HSEsol predicts that RuCu2Al4 [Cmmm, No. 65] has an incompressibility of 145 GPa. GGA-PBEsol predicts that zinc telluride [P63mc, No. 186] has a calculated band-gap energy of 1.30 eV. Measurements on ZnTe (F-43m) find a band gap of 2.3 eV (bulk). MACE-MPA-0 (machine-learned potential) predicts that LaCuAl4Ge2 [R-3m, No. 166] has an incompressibility of 80 GPa. PET-OMAD-S (machine-learned potential) predicts that W3CAs [Cmcm, No. 63] has a formation energy of 0.14 eV atom⁻¹. r²SCAN predicts that SrPbO3 [R-3c] has a volume of 14.8 Å3/atom. When SrPbO3 (Pnma) is measured, the volume is 14.54 Å³/atom (diffraction). PET-OMAD-S (machine-learned potential) predicts that Hf3TaSn2 [P-3m1, No. 164] has an incompressibility of 129 GPa. GGA-PBEsol gives Ti2HfIr2CoAl2 [P-4m2, No. 115] a formation energy of -0.66 eV atom⁻¹. r²SCAN gives zinc silicon diphosphide [Aem2, No. 39] a crystallographic density D_x of 3.403 g cm⁻³, an average nearest-neighbour interatomic distance of 2.250 angstrom, a lattice constant a of 7.588 angstrom, a unit-cell parameter b of 7.562 angstrom, a cell parameter along the c axis of 10.57 angstrom and a mean bond length between the Si site and its 4 nearest neighbours of 2.264 angstrom. Experiment gives ZnSiP2 (I-42d) a density of 3.39 g/cm³ (X-ray). HSE gives AgAlSe2O8 [C2/m] a formation energy of -1.12 eV atom⁻¹. HISS gives CoPt2Ni8 [C2/m, No. 12] (ε_biax = +1% in the (010) plane) a magnetization M of 0.85 μ_B/atom. PBEsol+DMFT gives Pd7Hg [Fm-3m] a largest screened d-shell local moment in the paramagnetic phase of 0.100 Bohr magnetons, a largest instantaneous d-shell magnetic moment of 0.694 Bohr magnetons and a quasi-particle mass in units of the bare band mass of 1.203. PET-OMat-S (machine-learned potential) predicts that Ni2In [Fd-3m] has an incompressibility of 133 GPa.